DFT results

Q: What does DFT-HSE06 give for the (0 0 1) surface of Rh-Cu-Al compound Rh₅CuAl₆ [Immm, orthorhombic] (12.8 Å film) (remark: doubtful: it includes the strain energy of another functional's geometry)?
A: The surface formation energy is 1.75 J/m^2.

Q: What does r2SCAN+SOC give for a neutral Sn-on-Si antisite (site 4 of 5) in Sn2Si5C [Pm] (32-atom cell, from the pure elements)?
A: The E_f is -0.74 eV.

Q: What does HSE12s give for the (11-20) surface of CoCuSn2 [P-6m2] (8.0 Å film)?
A: The near-Fermi-level density of states (DOS, window half-width ≈ 0.2 eV) is 0.416 states/eV per atom, the spin polarisation near the Fermi level is 1.45 % and the largest single-site spin moment (m_max) is 2.001 Bohr magnetons.

Q: What does N12 give for the (0 0 1) surface of Ni-Cu compound NiCu₈ [I4/mmm, tetragonal] (5.3 Å film) (remark: doubtful: it includes the strain energy of another functional's geometry)?
A: The surface formation energy is 1.67 J/m^2.

Task: estimate the DFT-r2SCAN result for neutral antisite aluminum on the gold sublattice (Al_Au) in Sr-Au-Al compound Sr₂Au₂Al [Fdd2, orthorhombic] (30-atom cell).
Answer: mean radial shift ⟨Δr⟩ of the defect's first neighbours (negative if inward) 0.041 Å and greatest distance moved by any host atom 0.361 Å

Q: What does PET-MAD-S 1.6 (machine-learned potential) give for AuAlS2 [C2/c]?
A: The bulk modulus K is 84 GPa.

Q: What does SOGGA11 give for arsenic substituting for tellurium (As_Te) (site 5 of 5) in SnZr₄Se₅Te₅ [P3m1, trigonal] (1 in 15)?
A: The near-Fermi-level density of states (DOS, window half-width ≈ 0.4 eV) is 0.256 states/eV per atom.

Task: estimate the MS-B86bl result for paramontroseite VO₂ [Pnma, orthorhombic].
Answer: near-Fermi-level density of states (DOS, window half-width ≈ 0.4 eV) 0.379 states/eV per atom, spin polarisation near the Fermi level 99.92 % and largest single-site spin moment (m_max) 1.098 Bohr magnetons

Task: estimate the DFT-HSE06 result for Mn [P63/mmc].
Answer: calculated Eg 0.00 eV
In the lab, Mn (P4132) shows a band gap of 0 eV (a metal, no gap).

Task: estimate the DFT-HSE06 result for the Pd-Au-In compound Pd₄Au₃In₂ [C2/m, monoclinic].
Answer: near-Fermi-level density of states (DOS, window half-width ≈ 0.4 eV) 0.263 states/eV per atom

Task: estimate the GAM result for a neutral Sb vacancy (site 1 of 6) in Ga6AlAsSb6 [R3m] (42-atom cell).
Answer: near-Fermi-level density of states (DOS, window half-width ≈ 0.4 eV) 0.162 states/eV per atom

Q: What does vdW-DF3-opt1 give for the (001) surface of CsF2 [I4/mmm] (17.8 Å film)?
A: The near-Fermi-level density of states (DOS, window half-width ≈ 0.2 eV) is 0.506 states/eV per atom.

Q: What does DFT-r2SCAN give for In5Al3P7Sb [Pm]?
A: The lattice constant a is 7.133 Å, the cell parameter along the b axis is 4.122 Å and the unit-cell parameter c is 13.63 Å.

Task: estimate the r2SCAN+rVV10 result for Pb substituting for Ga in Co7Ga [Fm-3m] (1 in 4).
Answer: near-Fermi-level density of states (DOS, window half-width ≈ 0.4 eV) 0.768 states/eV per atom, spin polarisation near the Fermi level -62.19 %, total magnetization of the cell 47.49 Bohr magnetons and largest single-site spin moment (m_max) 1.918 Bohr magnetons

Q: What does PET-OMat-S (machine-learned potential) give for neutral antisite nitrogen on the zinc sublattice (N_Zn) in vanadium zinc nitride V₂ZnN [P6₃/mmc, hexagonal] (32-atom cell, from the pure elements)?
A: The E_f is 1.14 eV.

Q: What does DFT-PBEsol give for the Mg-Y compound Mg₅Y [R32, rhombohedral]?
A: The near-Fermi-level density of states (DOS, window half-width ≈ 0.4 eV) is 0.632 states/eV per atom.